TaNbB₄ (tantalum niobium boride) (P6/mmm, hexagonal), 2/2 superlattice by r²SCAN -> E_f -0.7 eV per atom
La-Cu-Au-Ga compound LaCuAuGa₂ (I4̄m2, tetragonal) by r²SCAN -> E_f -0.6 eV per atom
rock-salt indium(II) selenide (Fm3̄m, cubic) by rSCAN -> E_f -0.5 eV per atom [experimental value: InSe (R3m): formation enthalpy = -118 kJ/mol (at 298 K)]
Tl2K2SeS (P21/c), 2 + 2 superlattice by r²SCAN -> E_f -0.9 eV per atom
CsKTlGaPb₂ (Pmm2, orthorhombic), 1/1 superlattice by GGA-PBEsol -> E_f -0.1 eV per atom
hafnium(IV) telluride (HfTe₂) (P6₃mc, hexagonal) by HSE (remark: doubtful: it includes the strain energy of another functional's geometry) -> E_f -1.0 eV per atom
PbFCl-type LaSeF (P4/nmm) by SevenNet-l3i5 (machine-learned potential) -> E_f -3.0 eV per atom
Tl2Al2P2SbAs (Pmm2), 1 + 1 superlattice by LDA (remark: doubtful: it includes the strain energy of another functional's geometry) -> E_f -0.1 eV per atom
CaMgZn₂O₂S₂ (P3m1, trigonal), 1/1 superlattice by GGA-PBEsol -> E_f -1.7 eV per atom
V2CoNiSi2 (P-6m2), 1 + 1 superlattice by RPA@r2SCAN -> E_f -0.4 eV per atom
Cr-Co compound Cr₂Co (Fd3̄m, cubic) by TM (remark: doubtful: it includes the strain energy of another functional's geometry) -> E_f 0.3 eV per atom
CaMgSbH (P6̄m2, hexagonal) by GGA-PBEsol -> E_f -0.6 eV per atom
cubic antiperovskite Ca₃GeO by SOGGA -> E_f -1.6 eV per atom
K2ScInO4 (P-6m2), 2 + 2 superlattice by GGA-PBEsol -> E_f -2.3 eV per atom
Zr₂CoNiGe₂ (zirconium cobalt nickel germanide) (P2₁/c, monoclinic), 2/2 superlattice by r²SCAN -> E_f -0.7 eV per atom
MoAl5 (P6322) by BLYP -> E_f -0.2 eV per atom
MgCdZnHgSe₄ (Pmm2, orthorhombic), 1/1 superlattice by LDA (remark: doubtful: it includes the strain energy of another functional's geometry) -> E_f -0.6 eV per atom
NbAg (Cmme) by vdW-DF2 (remark: doubtful: it includes the strain energy of another functional's geometry) -> E_f 0.2 eV per atom
Cu-Ru-Al compound CuRuAl₂ (P4/mmm, tetragonal), 2/2 superlattice by LDA (remark: doubtful: it includes the strain energy of another functional's geometry) -> E_f -0.5 eV per atom
Cs2KCu3AsP (R3m) by GGA-PBEsol -> E_f -0.2 eV per atom
VPdPt4 (C2/m) by r²SCAN -> E_f -0.3 eV per atom
CdZn₅S₆ (cadmium zinc sulfide) (R3, rhombohedral) by PET-OMAD-S (machine-learned potential) -> E_f -0.8 eV per atom
MgAu2Ga (P63/mmc) by GGA-PBEsol -> E_f -0.5 eV per atom
V-Pd compound VPd₂ (Immm, orthorhombic) by LDA (remark: doubtful: it includes the strain energy of another functional's geometry) -> E_f -0.3 eV per atom
Ti3Ag (Pm-3n) by GGA-PBEsol -> E_f 0.0 eV per atom
KCuC₂ (potassium copper carbide) (P4₂/mmc, tetragonal) by HSE -> E_f 0.2 eV per atom
tantalum monoarsenide (TaAs) (I4₁md, tetragonal) by LDA (remark: doubtful: it includes the strain energy of another functional's geometry) -> E_f -0.6 eV per atom
SrCaCo4Ga4 (F222), 1 + 1 superlattice by WC (remark: doubtful: it includes the strain energy of another functional's geometry) -> E_f -0.2 eV per atom
MAX-phase Ti₂GaN by GGA-PBEsol -> E_f -1.4 eV per atom
LaZrCo₂SiGe (P2/m, monoclinic), 1/1 superlattice by GGA-PBEsol -> E_f -0.7 eV per atom
La-Y-Ag compound LaYAg₂ (Fm3̄m, cubic) by rSCAN (remark: doubtful: it includes the strain energy of another functional's geometry) -> E_f -0.3 eV per atom
Ge₄SeSTe₂ (Pm, monoclinic), 1/1 superlattice by r2SCAN+rVV10 -> E_f -0.1 eV per atom